Simulation summary

crystal & space group & case & measured & theory & remark & result \\
\hline
SnPb3C2Ge2 & P3m1 & - & - & PET-OMat-S (machine-learned potential) & - & lowest optical phonon frequency at Γ (imaginary shown as negative) 32.03 1/cm \\
Pb2ZrHfO6 & R3m & +1.6% uniaxial strain along [0001] & - & GW (G0W0@PBE) & - & calculated band gap 3.57 eV \\
Ni & Im-3m & - & Ni (Fm-3m): ordered moment 0.6 μB (for Ni, reduced to saturation at 0 K) & WC & - & density of states N(E) averaged over approximately EF ± 0.2 eV 1.714 states/eV per atom; average band velocity magnitude at EF 2.601 10⁵ m/s; spin polarization near the Fermi level -64.53 %; maximum atom-resolved spin moment 0.570 μB \\
tetragonal Pb2ZrTiO6 & #99 & ε_biax = +2.4% in the (001) plane & - & GGA-PBEsol & - & average volume per atom 13.7 Å³ per atom \\
monoclinic TaSbV2O10 & #6 & - & - & DFT-LDA & - & average volume per atom 12.7 Å³ per atom \\
CuPt-ordered InGaSb2 & - & ε_biax = -1.5% in the (0001) plane & - & PET-OMat-S (machine-learned potential) & without LO-TO splitting & ω_max(Γ) 197 1/cm \\
MgCdSe2 & I-42d & - & - & DFT-LDA & - & calculated Eg (direct) 1.602 eV \\
ScBi & Fm-3m & at 16 GPa & - & PET-OMat-S (machine-learned potential) & - & average volume per atom 22.7 Å³ per atom \\
alpha-cristobalite SiO2 & P41212 & - & highest zone-centre phonon 1196 cm⁻¹ (powder, infrared spectroscopy) & PET-OMat-S (machine-learned potential) & without LO-TO splitting & ω_max(Γ) 1176 1/cm \\
Ba2ZrSnO6 & P4/mmm & +3% biaxial strain in the (100) plane & - & GGA-PBEsol & - & average volume per atom 15.1 Å³ per atom \\
tetragonal SiGa & #119 & lattice fixed to that of SiSn & - & AM05 & - & density of states N(E) averaged over approximately EF ± 0.2 eV 0.555 states/eV per atom; average band velocity magnitude at EF 9.667 10⁵ m/s \\
cubic InBi & #225 & - & - & GGA-PBEsol & without LO-TO splitting & ω_max(Γ) 97 1/cm \\
TaWN & P3m1 & - & - & GGA-PBE & - & crystallographic density Dx 16.17 g cm⁻³; nearest-neighbor distance averaged over all atoms 2.151 Å; lattice parameter a 3.059 Å; c 4.801 Å; mean N-site bond distance (CN = 6) 2.159 Å \\
tetragonal AlMoCo6 & #123 & - & - & PET-OMat-S (machine-learned potential) & - & average volume per atom 11.4 Å³ per atom \\
HfZr2SiO8 & C222 & - & - & GGA-PBEsol & - & average volume per atom 12.6 Å³ per atom \\
orthorhombic Mg2ScV & #47 & AFM, alternating (010) planes & - & GGA-PBE & - & net magnetic moment μ 0.00 Bohr magnetons per atom \\
rhombohedral KNbO3 & - & ε_[0001] = +1%, uniaxial & unstrained KNbO3 (Amm2): static permittivity 700 (293 K, approximate value) & GGA-PBE & - & static k value 25.2 \\
trigonal B8N5P3 & #156 & - & - & r2SCAN+D3(BJ) & - & average volume per atom 10.4 Å³ per atom \\
cubic CdO & #225 & - & smallest direct gap 2.28 eV & r2SCAN+D4 & doubtful: the gap is so narrow that the bands may be crossed or inverted & calculated Eg (direct) 1.380 eV \\
monoclinic Ga5As4Sb & #8 & - & - & GFN1-xTB (tight binding) & - & modulus of rigidity (Hill average) 27.87 GPa; Young's modulus E in the Hill approximation 71.67 GPa; Poisson's ratio (Hill) 0.286; empirically estimated Vickers hardness 4.209 GPa; polycrystalline longitudinal elastic wave velocity vl 4.261 km s⁻¹; S-wave velocity of the polycrystalline material 2.334 km s⁻¹ \\
CsCl-type RuZr & - & - & volume 17.16 Å³/atom (diffraction) & SCAN & - & average volume per atom 17.2 Å³ per atom \\
tetragonal SnSi9 & #82 & - & - & GFN1-xTB (tight binding) & - & lowest optical phonon frequency at Γ (imaginary shown as negative) 98.92 1/cm \\
t-HfO2 & - & ε_[001] = +2%, uniaxial & unstrained HfO2 (monoclinic, P21/c): highest zone-centre phonon 774 cm⁻¹ (highest Raman-active mode, Raman spectroscopy) & revTPSS & without LO-TO splitting & ω_max(Γ) 670 1/cm \\
orthorhombic TiTa3Ru4 & #65 & - & - & PET-OMat-S (machine-learned potential) & - & average volume per atom 15.6 Å³ per atom \\